DFT results

formula; space group; system; lab value; functional; result
Zr₂GeSiO₈; P4̄m2, tetragonal; -; -; PET-OMat-S (machine-learned potential); average volume per atom 25 Å³/atom
BiSbSe2Te; -; sheet; -; HSE06@PBE; E_vac − E_CBM 4.6 eV
Ni₅AuZn₆; Pmmm, orthorhombic; uniaxial strain ∥ [100]: +0.5%; -; DFT-PBEsol; "lattice constant a 3.400 Å; lattice parameter b 5.341 Å; unit-cell edge length c 8.016 Å; density ρ 10.07 g/cc; average nearest-neighbor distance 2.512 Å; shortest Zn–neighbor distance in the first coordination shell 2.482 Å"
wurtzite AlP; -; -; AlP (zincblende, F-43m): Knoop hardness = 500 kgf/mm² (300 K); PBE+D3(BJ); "C33 178.4 GPa; C44 38.44 GPa; Poisson's ratio ν_H in the Hill approximation 0.271; calculated Vickers hardness (empirical relation) 7.114 GPa; longitudinal wave velocity of the polycrystalline aggregate 7.949 km/s; transverse elastic wave velocity in the polycrystal 4.456 km/s"
Sc3In2AlN6; P3m1; -; -; GW (G0W0@PBE); calculated band gap 1.7 eV
cubic perovskite LaAlO₃; -; -; volume = 11.11 Å³/atom (diffraction); SCAN; average volume per atom 11 Å³/atom
MnZnTiO₄; Imma, orthorhombic; uniaxial strain ∥ [001]: +0.75%; -; DFT-PBE; "DOS near E_F (about ±0.4 eV) 0.313 states/eV per atom; spin polarization near the Fermi level 47.30 %; largest single-site spin moment (m_max) 3.833 μ_B; strain energy per atom 0.188 meV/atom; uniaxial stress (tension positive) 0.878 GPa"
InGaP₂; P3m1, trigonal; -; -; PET-OMat-S+D3(BJ) (machine-learned potential); formation enthalpy -0.3 eV atom⁻¹
C15 NaAu₂; -; (001)-plane biaxial strain: -1%; unstrained NaAu2 (Fd-3m): volume = 20.16 Å³/atom (diffraction); DFT-PBE; average volume per atom 21 Å³/atom
KCdLuH₆; P3m1, trigonal; -; -; DFT-PBEsol; lowest ω_opt(Γ) (< 0 if imaginary) -828.8 1/cm
zincblende InP; F4̄3m, cubic; (001)-plane biaxial strain: +1.2%; -; SevenNet-l3i5+D3(BJ) (machine-learned potential); "strain energy per atom 2.689 meV/atom; average in-plane normal stress (+ tensile, − compressive) 1.391 GPa"
Ge₂CO₂; I4̄m2, tetragonal; -; -; PBE+D3(BJ); static dielectric constant 9